{"formula": "Sr2MoO4", "sg": "Fmmm", "xc": "MACE-MPA-0 (machine-learned potential)", "V/N [Å3/atom]": 14.8}
{"formula": "silver aluminum diselenide", "sg": "R-3m", "lab value": "AgAlSe2 (I-42d): volume = 23.83 Å³/atom (diffraction)", "xc": "DFT-HSE06", "V/N [Å3/atom]": 23.3}
{"formula": "ordered Hf0.4Zr0.6Se2", "sg": "C2/m", "xc": "rVV10", "V/N [Å3/atom]": 25.9}
{"formula": "Na5CuN2", "sg": "I4/mmm", "xc": "DFT-PBEsol", "V/N [Å3/atom]": 22.9}
{"formula": "InSbTe2S", "sg": "Cm", "xc": "HSE06+D3(BJ)", "V/N [Å3/atom]": 27.8}
{"formula": "Ag3AuIn8", "sg": "Ibam", "xc": "DFT-PBEsol", "V/N [Å3/atom]": 21.8}
{"formula": "InGa3Al2N6", "sg": "C2", "xc": "DFT-PBEsol", "V/N [Å3/atom]": 11.7}
{"formula": "Zr2Ni4AlSb", "sg": "C2/m", "xc": "r²SCAN+rVV10", "V/N [Å3/atom]": 15.0}
{"formula": "MnNiCu2", "sg": "I-4m2", "xc": "PET-OMat-S (machine-learned potential)", "V/N [Å3/atom]": 11.9}
{"formula": "ordered Cd0.4Zn0.6Se0.4Te0.6", "sg": "Cm", "xc": "DFT-PBEsol", "V/N [Å3/atom]": 28.0}
{"formula": "Mg3Zn3S5Se", "sg": "Cm", "xc": "DFT-HSE06", "V/N [Å3/atom]": 21.9}
{"formula": "Y2Au2Sn", "sg": "P4_2/mnm", "xc": "DFT-PBEsol", "V/N [Å3/atom]": 22.6}
{"formula": "Ba3Ag2Zn4", "sg": "C2/m", "xc": "DFT-PBEsol", "V/N [Å3/atom]": 27.2}
{"formula": "AuCoS2", "sg": "P2/c", "xc": "DFT-r2SCAN", "V/N [Å3/atom]": 16.6}
{"formula": "TaTiRu2Ni2Pt2", "sg": "Cmmm", "xc": "DFT-PBEsol", "V/N [Å3/atom]": 13.6}
{"formula": "ScMo5", "sg": "Cmmm", "xc": "DFT-r2SCAN", "V/N [Å3/atom]": 16.2}
{"formula": "Mg3Be3NiO8", "sg": "C2/m", "xc": "HSE12", "V/N [Å3/atom]": 8.1}
{"formula": "ordered CaRhSn0.5Si0.5N", "sg": "P2_1/m", "xc": "DFT-PBEsol", "V/N [Å3/atom]": 17.2}
{"formula": "Zr6MnZn5", "sg": "Immm", "xc": "DFT-PBEsol", "V/N [Å3/atom]": 17.5}
{"formula": "Mg4AgGa5", "sg": "P4/mmm", "xc": "DFT-r2SCAN", "V/N [Å3/atom]": 18.0}
{"formula": "LaY3Ag2", "sg": "P4/mmm", "xc": "DFT-r2SCAN", "V/N [Å3/atom]": 27.8}
{"formula": "Co4As3PS4", "sg": "Cm", "xc": "PET-OMat-S (machine-learned potential)", "V/N [Å3/atom]": 14.6}
{"formula": "Ag8Zn2Ga", "sg": "C2/m", "xc": "DFT-PBEsol", "V/N [Å3/atom]": 16.1}
{"formula": "CsH2I", "sg": "Pmmn", "xc": "r²SCAN+rVV10", "V/N [Å3/atom]": 30.2}
{"formula": "ordered Mg0.4Cd0.2Zn0.4Se", "sg": "I-4m2", "xc": "PET-OMat-S (machine-learned potential)", "V/N [Å3/atom]": 26.1}
{"formula": "Ba4AuPTeS", "sg": "Pm", "xc": "DFT-HSE06", "V/N [Å3/atom]": 37.5}
{"formula": "Ga2Al2Sb3P", "sg": "Pm", "xc": "DFT-PBEsol", "V/N [Å3/atom]": 26.5}
{"formula": "SnIrPtO6", "sg": "Cm", "xc": "rev-vdW-DF2", "V/N [Å3/atom]": 12.5}
{"formula": "BaMgIn3Ga", "sg": "P3m1", "xc": "SOGGA11", "V/N [Å3/atom]": 30.4}
{"formula": "Au6CuAgSn6", "sg": "R3", "xc": "DFT-PBEsol", "V/N [Å3/atom]": 22.1}
{"formula": "Zr2Ti2CrN5", "sg": "I4mm", "xc": "DFT-PBEsol", "remark": "not the ground state", "V/N [Å3/atom]": 10.3}
{"formula": "bismuth oxyselenide", "sg": "I4/mmm", "lab value": "volume = 18.49 Å³/atom (diffraction)", "xc": "DFT-HSE06", "V/N [Å3/atom]": 18.4}